Calculated properties

With HSE06+D3(BJ), we obtain for C6H6N2O2Te (P-1) (under 2 GPa pressure) (remark: doubtful) a mh* (harmonic average over directions) of 1.793 mₑ.

With HSE, we obtain for BaLa2MnS5 (I4/mcm) (spins ferromagnetic) (remark: doubtful: it includes the strain energy of another functional's geometry) an E_form of -2.13 eV/atom.

With PBEsol+U+SOC, we obtain for Li6UO6 (R-3m) an average volume per atom of 11.4 Å^3/atom. When it is measured, the volume is 11.35 Å³/atom (diffraction).

Calculations on GdIn2 (P6/mmm) with HSE (remark: doubtful: it includes the strain energy of another functional's geometry) yield an E_form of -0.49 eV/atom.

Calculations on CuNiO2 (I4_122) ((100) biaxial strain, ε = +1%) with MS-B86bl yield a calculated bandgap of 0.00 eV. In the lab, CuNiO2 (phase not stated) shows a band gap of 2.4 eV (sol-gel film on p-Si).

With PET-OMat-S (machine-learned potential), we obtain for ZrMoSiC3 (P3m1) a bulk modulus of 169 GPa.

Calculations on Co3RuNi4Si4 (Pm) with GGA-PBEsol (remark: doubtful: the cells may be in different spin or electronic states, so their differences needn't come from the stated change) yield a DOS near EF (about ±0.4 eV) of 0.779 states/eV per atom.

With HSE, we obtain for Pt4MgGa5 (Cm) (uniaxial strain ∥ [001]: +2%) a DOS near EF (about ±0.2 eV) of 0.219 states/eV per atom, an energy difference ΔE with respect to the unstrained lattice of 2.852 meV per atom and a uniaxial stress (+ tensile, − compressive) of 2.610 GPa.

Calculations on LaRhNiSnSb (P4/nmm) with GGA-PBEsol yield a DOS near EF (about ±0.2 eV) of 0.631 states/eV per atom.

Calculations on PtCo3 (Pm-3m) with DFT-LDA yield an E_form of -0.02 eV/atom.

With SevenNet-0 (machine-learned potential), we obtain for NaLaRuH6 (F-43m) a longitudinal wave velocity of the polycrystalline aggregate of 3.926 km/s, a S-wave velocity of the polycrystalline material of 1.998 km/s and a θD from the mean sound velocity of 301.7 K.

Calculations on Li3AuI4 (Amm2) with r²SCAN yield a mh* (harmonic average over directions) of 0.718 mₑ.